Computed values

Calculations on TiP$_{2}$ (titanium diphosphide) (#191) with GGA-PBEsol yield a calculated density of 4.321 g/cc, a mean distance to the closest neighbouring atom of 2.497 Å, a lattice constant a of 4.085 Å, a cell length c of 2.920 Å and an average distance from the P site to its 3 nearest neighbors of 2.358 Å. Experiment gives TiP2 (phase not stated) a density of 4.272 g/cm³ (X-ray).

With GGA-PBEsol, we obtain for Pd2GeSi (P4/mmm) a cell volume per atom of 14.8 Å³/atom.

With LDA, we obtain for ordered GaSe$_{0.5}$S$_{0.5}$ (#160) a cell volume per atom of 22.1 Å³/atom.

Calculations on B$_{2}$AsSb (#115) (-0.75% biaxial strain parallel to (001)) with PET-OMAD-S+D3(BJ) (machine-learned potential) yield an orientation-averaged phonon thermal conductivity at 300 K of 183.6 W m⁻¹ K⁻¹, a κ$_{L}$ (⊥ c, 300 K) of 204.3 W m⁻¹ K⁻¹, a lattice thermal conductivity in the c direction at 300 K of 142.2 W m⁻¹ K⁻¹ and a mean κ$_{lat}$ of the monoisotopic crystal at T = 300 K of 206.2 W m⁻¹ K⁻¹.

With GGA-PBEsol, we obtain for Ag$_{3}$Sn (#221) (remark: without LO-TO splitting) an ω$_{max}$(Γ) of 150 cm^-1.

Calculations on AlB2-type zirconium boride with PET-OMAD-S (machine-learned potential) yield a cell volume per atom of 10.1 Å³/atom. As measured, it has a volume of 10.18 Å³/atom (diffraction).

With GGA-PBEsol, we obtain for CsCl (caesium chloride) (#216) a cell volume per atom of 56.2 Å³/atom. When CsCl (Pm-3m) is measured, the volume is 34.84 Å³/atom (diffraction).

Calculations on dolomite (CaMgC$_{2}$O$_{6}$) (under biaxial strain of -3% in the (0001) plane, other dimensions fixed) with r²SCAN (remark: doubtful) yield a hole eff. mass (directional harmonic avg.) of 3.646 m₀.

Calculations on CsBrF6 (R-3) with r²SCAN (remark: doubtful) yield an electron effective mass of 3.15 m₀.

With PET-OMAD-S (machine-learned potential), we obtain for NbRh (P4/mmm) a cell volume per atom of 15.3 Å³/atom. Experimentally, NbRh (P4/mmm) has a volume of 15.38 Å³/atom (diffraction).

Calculations on W$_{3}$Ru (#221) with LDA yield a DOS near E$_{F}$ (about ±0.2 eV) of 0.946 states/eV per atom and a mean magnitude of the group velocity on the Fermi surface of 6.069 10⁵ m/s.

With PET-OMat-S (machine-learned potential), we obtain for Rb$_{2}$HgO$_{2}$ (#139) a cell volume per atom of 26.0 Å³/atom. As measured, Rb2HgO2 (I4/mmm) has a volume of 24.39 Å³/atom (diffraction).

Calculations on Heusler NbRu$_{2}$Al with GGA-PBEsol yield a VRH Poisson's ratio of 0.285, a polycrystalline longitudinal sound velocity of 6.705 km/s, a transverse wave speed c$_{T}$ in a polycrystalline solid of 3.679 km/s and an elastic-constant Debye temperature T$_{D}$ of 502.5 K.

Calculations on Zr$_{2}$TaC$_{3}$ (#139) with GGA-PBEsol yield an incompressibility of 269 GPa.

With PET-OMAD-S (machine-learned potential), we obtain for InBNP (#156) an incompressibility of 131 GPa.

Calculations on L12 Ag$_{3}$In with PBEsol+D3(BJ) yield a computed E$_{gap}$ of 0.00 eV.

Calculations on Na2Te (Fm-3m) with r²SCAN yield a cell volume per atom of 32.0 Å³/atom. Experimentally, it has a volume of 32.42 Å³/atom (diffraction).

With GGA-PBEsol, we obtain for B$_{2}$AlNP$_{2}$ (#44) a calculated density of 3.000 g/cc, a mean distance to the closest neighbouring atom of 1.870 Å, a lattice constant a of 3.100 Å, a b of 3.223 Å, a cell length c of 13.80 Å and an average distance from the B site to its 4 nearest neighbors of 1.899 Å.

With r²SCAN, we obtain for TiNi$_{2}$Al (#225) an enthalpy of formation of -0.64 eV/atom.

Calculations on In$_{2}$GaP$_{2}$As (#119) with PET-OMat-S (machine-learned potential) yield an enthalpy of formation of -0.26 eV/atom.

With GGA-PBEsol, we obtain for Ir3Si (Pm-3m) a cell volume per atom of 13.6 Å³/atom.

With PBE+D3, we obtain for zinc blende cadmium(II) selenide (#216) a computed minimum vertical band gap of 0.559 eV. Experimentally, it has a band gap of 1.7 eV (zincblende, 300 K).

With PET-MAD-S 1.6+D3(BJ) (machine-learned potential), we obtain for fluorite-type strontium difluoride a cell volume per atom of 16.1 Å³/atom. In experiments on it, the volume is 15.54 Å³/atom (diffraction).

Calculations on AlB2-type niobium diboride (under biaxial strain of +2% in the (11-20) plane, other dimensions fixed) with GGA-PBEsol (remark: without LO-TO splitting) yield an ω$_{max}$(Γ) of 786 cm^-1.